Computed values

Q: What does DFT (PBE) give for CsKF2 [P4/mmm]?
A: The compression modulus is 24 GPa.

Task: estimate the DFT (PBE) result for AlB2P2Sb [P3m1] (pressure: 10 GPa).
Answer: lowest zone-center optical phonon frequency (negative if imaginary) 85.03 1/cm

Q: What does PBE+U give for Cs2Cr4O7 [Cm]?
A: The maximum spin magnetic moment on a single atom is 3.070 μ_B.

Q: What does PET-OMat-S (machine-learned potential) give for SnGe [P3m1] (+1.2% (0001) biaxial strain)?
A: The strain energy is 2.681 meV atom⁻¹ and the mean biaxial stress (tension positive) is 1.141 GPa.

Q: What does DFT (PBE) give for Sn3Ge3N8 [R3]?
A: The cell volume per atom is 13.5 Å3/atom.

Task: estimate the DFT (PBEsol) result for CaF2 [Fm-3m] (-2.4% biaxial strain in the (001) plane).
Answer: strain energy 9.496 meV atom⁻¹ and mean biaxial stress (tension positive) -4.847 GPa

Q: What does revPBE give for Ge3Si3N8 [Pm] (ε_biax = +2.25% in the (001) plane, all other strains zero)?
A: The electron effective mass m* is 0.39 m_e.

Q: What does DFT (PBEsol) give for Ag2PdH4 [I4/mmm]?
A: The cell volume per atom is 10.1 Å3/atom.

Task: estimate the rigid-ion Morse (force field) result for Mg2GeSiO6 [R3].
Answer: compression modulus 194 GPa

Q: What does DFT (PBE) give for HfTi2O6 [C222]?
A: The a is 5.808 angstrom, the lattice parameter b is 10.34 angstrom, the lattice parameter c is 6.468 angstrom, the theoretical density is 3.166 g/cm³, the average nearest-neighbor distance ⟨d_NN⟩ is 1.832 angstrom and the shortest Ti–neighbor distance in the first coordination shell is 1.816 angstrom.

Task: estimate the DFT (PBE) result for K3Cl2Br [I4/mmm] (+3% uniaxial strain along [110]).
Answer: theoretical bandgap energy 4.60 eV

Q: What does DFT (PBE) give for TiMoGe2Si2 [F222]?
A: The enthalpy of formation is -0.35 eV/atom.

Task: estimate the PBE+D3(BJ) result for GeSiCSn [P3m1].
Answer: density of states N(E) averaged over approximately E_F ± 0.2 eV 0.052 states/eV per atom

Q: What does r2SCAN meta-GGA give for ZrTiN2 [R-3m]?
A: The density of states N(E) averaged over approximately E_F ± 0.2 eV is 0.394 states/eV per atom and the mean magnitude of the group velocity on the Fermi surface is 6.788 10⁵ m/s.

Task: estimate the r2SCAN meta-GGA result for zinc-blende GaP [F-43m].
Answer: cell volume per atom 20.2 Å3/atom
Measurements on it find a volume of 20.24 Å³/atom (diffraction).

Task: estimate the MACE-MPA-0 (machine-learned potential) result for Cr4O5 [Cmcm].
Answer: cell volume per atom 10.6 Å3/atom

Q: What does DFT (PBEsol) give for Ag5NiSn2 [Pmmn]?
A: The a is 4.651 angstrom, the lattice parameter b is 5.746 angstrom, the lattice parameter c is 10.27 angstrom, the theoretical density is 10.11 g/cm³, the average nearest-neighbor distance ⟨d_NN⟩ is 2.808 angstrom and the shortest Ag–neighbor distance in the first coordination shell is 2.791 angstrom.

Task: estimate the DFT (PBE) result for anatase-type tin dioxide (remark: without LO-TO splitting).
Answer: highest phonon wavenumber at q = 0 (without LO–TO splitting) 699 1/cm
Experiment gives SnO2 (rutile, P42/mnm) a highest zone-centre phonon of 776 cm⁻¹ (B2g Raman).

Task: estimate the DFT (PBE) result for Pd2NiCd [Pmm2] (ferromagnetic configuration) (remark: doubtful).
Answer: density of states N(E) averaged over approximately E_F ± 0.4 eV 0.920 states/eV per atom and DOS spin polarization near E_F -27.21 %

Q: What does PW91 give for AgAl [Cmmm] (remark: doubtful: it includes the strain energy of another functional's geometry)?
A: The enthalpy of formation is 0.00 eV/atom.

Task: estimate the DFT (PBE) result for BaCaHf2O6 [P4/mmm] (pressure: 3 GPa).
Answer: cell volume per atom 14.2 Å3/atom

Task: estimate the DFT (PBE) result for indium fluoride [Pm-3m].
Answer: ε_s 6.0

Task: estimate the DFT (PBEsol) result for Al2AsBi [R3m] (lattice parameters set to Al2SbBi values).
Answer: average nearest-neighbor distance ⟨d_NN⟩ 2.628 angstrom and mean bond length between the As site and its 4 nearest neighbours 2.633 angstrom

Task: estimate the EAM (force field) result for Co2PtNi [Pmmm].
Answer: cell volume per atom 11.8 Å3/atom